PBEsol run on Sr2TiRuO6 [I4/m] finished: lattice constant a = 5.502 Å, lattice constant c = 7.788 Å, density = 5.920 g/cm³, mean distance to the nearest neighbour = 2.092 Å
PBEsol run on rocksalt ScSb finished: elastic constant C44 = 23.49 GPa, Poisson's ratio (Hill average) = 0.277, longitudinal speed of sound in a polycrystal = 4.661 km/s, transverse speed of sound in a polycrystal = 2.587 km/s, elastic Debye temperature = 295.6 K
PBE run on In2B5AlN8 [P3m1], (0001)-plane biaxial strain: +2% finished: calculated band gap = 0.00 eV
PBE run on Pb3Cd3Sb2WO14 [P321] finished: density = 6.444 g/cm³, mean distance to the nearest neighbour = 2.000 Å, lattice constant a = 9.240 Å, lattice constant c = 5.612 Å, mean distance from the Cd site to its 4 nearest neighbours = 2.192 Å
HSEsol run on GaAlO3 [R3c] finished: calculated smallest direct gap = 5.783 eV [measured: GaAlO3 (alloy, R-3c): band gap = 6.45 eV (film, XPS energy-loss onset)]
r2SCAN run on TiSiO4 [Cmmm] finished: hole mass (harmonic mean over directions) = 1.738 m_e
rSCAN run on Mg2Pt3O8 [P6_3mc] finished: calculated smallest direct gap = 1.509 eV
PBE run on TiTaCr2C2 [P4mm] (remark: doubtful: it includes the strain energy of another functional's geometry) finished: energy of formation = -0.54 eV per atom
PBEsol run on ringwoodite (Mg2SiO4), uniaxially strained by -1% along [001] finished: volume = 9.4 Å³ per atom [measured: unstrained Mg2SiO4 (Fd-3m): volume = 9.36 Å³/atom (diffraction)]
PBE run on GeSn2 [P-3m1] finished: volume = 32.3 Å³ per atom
PBEsol run on Ti2TaVC4 [C2/m] finished: energy of formation = -0.76 eV per atom
LDA run on SnTe2 [Pa-3] finished: calculated band gap = 0.00 eV
r2SCAN run on Ba2SrTi3O9 [Cmmm], (001)-plane biaxial strain: -2% finished: lattice constant a = 5.506 Å, lattice constant b = 16.50 Å, lattice constant c = 4.027 Å, density = 5.900 g/cm³, mean distance to the nearest neighbour = 2.113 Å, shortest distance from Ba to its first shell of neighbours = 2.752 Å
PBEsol run on wurtzite MgSe [P6_3mc] finished: volume = 26.1 Å³ per atom
HSE06@PBE run on TlInS2-II [R-3m], +2.25% shear deformation between [0001] and [11-20] finished: calculated smallest direct gap = 1.644 eV [measured: unstrained TlInS2 (monoclinic layered, C2/c): smallest direct gap = 2.28 eV (300 K, optical measurements)]
GW (G0W0@PBE) run on GeSi2 [C2/m], +3.6% [100] uniaxial strain, lateral dimensions fixed finished: calculated band gap = 0.82 eV